Simulation summary

Formula, Symmetry, Case, experimental value, Functional, Result
Sr2Nb2O7, Cmc21, -0.5% biaxial strain in the (100) plane, "Sr2Nb2O7 (Cmc21): a = 3.933, b = 26.726, c = 5.683 Å (on the paper's own axes); unstrained Sr2Nb2O7 (Cmc21): density 5.206 g/cm³ (from XRD lattice parameters)", r²SCAN, lattice constant a 3.976 Å; lattice constant b 26.77 Å; lattice constant c 5.708 Å; density 5.172 g/cm³; mean distance to the nearest neighbour 2.013 Å; shortest distance from Nb to its first shell of neighbours 1.818 Å
B2 NiGa, -, -, -, PBE, bulk modulus 152 GPa